B2 YbAu: theory against experiment

Volume
- calculated, r²SCAN+rVV10: 22.09 Å³/atom
- calculated, r2SCAN: 22.59 Å³/atom
- lab: 22.62 Å³/atom (diffraction)